First-principles data

| crystal | symmetry | system | method | remark | result | expt. |
|---|---|---|---|---|---|---|
| NbRuRhAl | P4mm | - | DFT-PBEsol | without LO-TO splitting | highest-frequency Γ mode without LO–TO splitting 348 cm-1 | - |
| MgZn3S3Se | R3m | - | r2SCAN+D3(BJ)-ATM | - | average ε_∞ 5.180; long-wavelength refractive index n_∞ averaged over polarisation directions 2.276; birefringence (n_e − n_o) -0.030 | - |
| Ir2NiGa | P4/mmm | - | DFT-HSE06 | - | D(E) averaged from about 0.2 eV below to about 0.2 eV above E_F 0.527 states/eV per atom; average Fermi velocity 4.514 10⁵ m/s; G_H 102.1 GPa; polycrystalline Young's modulus (Hill) 273.1 GPa; stiffness matrix element C11 473.7 GPa; stiffness matrix element C12 114.7 GPa | - |
| CuZn2AlS4 | I-4, No. 82 | - | r2SCAN+D4 | without LO-TO splitting | highest-frequency Γ mode without LO–TO splitting 449 cm-1 | - |
| CsRbPbZn2S4 | Cm | - | DFT-HSE06 | doubtful: it includes the strain energy of another functional's geometry | mixing energy relative to Cs2PbZn2S4 and Rb2PbZn2S4 in the C2/m structure 1.904 meV atom⁻¹ | - |
| In2S3 (indium(III) sulfide) | Pbcn, No. 60 | - | GW (G0W0@r2SCAN) | - | calculated direct band gap 1.450 eV | In2S3 (β, I41/amd): smallest direct gap = 2.03 eV (300 K, optical) |
| rock salt tantalum carbide | Fm-3m, No. 225 | - | DFT (LDA) | - | V/N 11 Å³/atom | volume = 11.04 Å³/atom (diffraction) |
| RuAl4 | P-6m2, No. 187 | on the lattice of AgAl4 | DFT-r2SCAN | - | electrical resistivity at 300 K 9 μΩ·cm | - |
| Ba2ZrSnO6 | Fm-3m, No. 225 | at 3 GPa | DFT-r2SCAN | - | V/N 14 Å³/atom | - |
| SrCaPt2Ga | Imm2, No. 44 | -1.5% biaxial strain in the (010) plane, other dimensions held | r2SCAN+SOC | - | calculated energy gap 0.0 eV | - |
| BSi2As | I-42d, No. 122 | +1.5% biaxial strain in the (001) plane | DFT-r2SCAN | - | lowest zone-centre optic mode frequency (negative when imaginary) 158.5 cm-1 | - |
| Ta6Te3S | Amm2, No. 38 | -1% uniaxial strain along [010] | MGGAC | - | D(E) averaged from about 0.2 eV below to about 0.2 eV above E_F 0.565 states/eV per atom | - |
| In2Ga2S3Se | Cm | +3% biaxial strain in the (100) plane | SevenNet-0+D3(BJ) (machine-learned potential) | - | lowest zone-centre optic mode frequency (negative when imaginary) 30.68 cm-1 | - |
| BiSbNb2O8 | P-1 | - | DFT-PBEsol | - | V/N 14 Å³/atom | - |
| ZrTa2C | Cmmm | +1% biaxial strain in the (001) plane | HISS | - | calculated energy gap 0.0 eV | - |
| TiNiGa | I4mm, No. 107 | - | r2SCAN+rVV10 | - | basal-plane resistivity scaling figure of merit (ρ_0λ) 14.09 10⁻¹⁶ Ω m²; c-axis resistivity–mean free path product 8.862 10⁻¹⁶ Ω m² | - |